r²SCAN+SOC run on SnHg4Se5 [I-4], on the lattice of SnCd4Se5 finished: calculated energy band gap = 0.75 eV
HSE06 run on CaPd2Sn [R-3m] finished: calculated energy band gap = 0.00 eV
HSE06 run on CdSe [R3m], -1% axial strain in the [1-100] direction finished: calculated energy band gap = 1.50 eV; vs measured: unstrained CdSe (phase not stated): band gap = 1.74 eV (direct, approximate)
PBEsol run on CdSiF6 [R-3], +2% biaxial strain in the (10-10) plane, other dimensions held finished: calculated energy band gap = 4.96 eV
optB88-vdW run on Co2RuSi2 [I4/mmm], -1% biaxial strain in the (001) plane finished: calculated energy band gap = 0.00 eV
HSEsol run on LaLuSe3 [Pnma] finished: calculated energy band gap = 2.59 eV
HSE06+D3(BJ) run on CB4Cl6O [R3m], at p = 1.5 GPa finished: calculated energy band gap = 5.27 eV
B1WC run on K2CuAs [Cmcm] finished: calculated energy band gap = 2.03 eV
HSE12s run on ZnCdO2 [P-6m2] finished: calculated energy band gap = 1.50 eV
r²SCAN+D4 run on Te4As3PI4 [P3m1], +1.6% axial strain in the [1-100] direction finished: calculated energy band gap = 1.05 eV
GW (G0W0 from HSE06) run on CuGeF6 [P-1], (001) in-plane biaxial strain of -1.5%, no out-of-plane cell relaxation finished: calculated energy band gap = 8.59 eV
HSE06 run on MgHg2Pb2S5 [Imm2] finished: calculated energy band gap = 1.47 eV
HSEsol run on GaAl3N4 [P3m1] finished: calculated energy band gap = 4.67 eV; vs measured: Al0.75Ga0.25N (alloy, wurtzite, P63mc): band gap = 5.25 eV (film, 300 K, deep-UV photoluminescence)
HSE06 run on NbRh [P4/mmm], (100) in-plane biaxial strain of +1.6%, no out-of-plane cell relaxation finished: calculated energy band gap = 0.00 eV; vs measured: unstrained NbRh (L1_0, P4/mmm): band gap = 0 eV (a metal, no gap)
HSE12s run on ZrVRu2 [P4/mmm] finished: calculated energy band gap = 0.00 eV
GFN1-xTB (tight binding) run on AlB3N4 [P-4m2], ε = +3% along [110], all other strain components zero finished: calculated energy band gap = 2.15 eV
DD-r²SCANH run on YInGaAlSb4 [Pm] finished: calculated energy band gap = 0.90 eV
HSE06 run on MgPb2Sn2S5 [Imm2], on the lattice of MgPb2Sn2Se5 (remark: doubtful: the cells may differ in a second way, such as a distortion that only some of them made, so their differences needn't come from the stated change) finished: calculated energy band gap = 1.04 eV
HISS run on V2MoCr [Cmmm] (remark: doubtful: it relaxed to a cell whose proportions differ from the given one's by over 8%) finished: calculated energy band gap = 0.00 eV
rSCAN run on SnGeSi [C2/m] finished: calculated energy band gap = 0.19 eV
PBEsol run on Ba2InO3Br [P4/nmm], -2% isotropic strain within the (001) plane finished: calculated energy band gap = 2.08 eV
PBEsol run on Cs3Au3P2 [R-3m] finished: calculated energy band gap = 1.16 eV
HISS+SOC run on Mg3Ir2ZnSi2 [P3m1] finished: calculated energy band gap = 0.00 eV
TASK run on RbSrCaO6I [R3] finished: calculated energy band gap = 4.11 eV
LDA run on rock salt VN finished: calculated energy band gap = 0.00 eV; vs measured: band gap = 0 eV (NaCl type, a metal, no gap)
SG4 run on AuCu3Hg4 [P4/mmm] finished: calculated energy band gap = 0.00 eV
HSE06 run on Cd3ZnSTe3 [P3m1] finished: calculated energy band gap = 1.16 eV
r²SCAN+D4 run on Hg3SSe2 [P3m1] finished: calculated energy band gap = 0.00 eV
DD-r²SCANH run on scheelite-type CaSeO4 finished: calculated energy band gap = 7.32 eV
PBEsol run on ThNF [R-3m], +0.75% isotropic strain within the (0001) plane finished: calculated energy band gap = 2.21 eV; vs measured: unstrained ThNF (R-3m): band gap = 3.0 eV (approximate experimental value)
HISS run on NbCoMo4 [Cmm2], (001) in-plane biaxial strain of +2.4%, no out-of-plane cell relaxation finished: calculated energy band gap = 0.00 eV
HSE06 run on Ta2NbGe2 [P4/mbm] finished: calculated energy band gap = 0.00 eV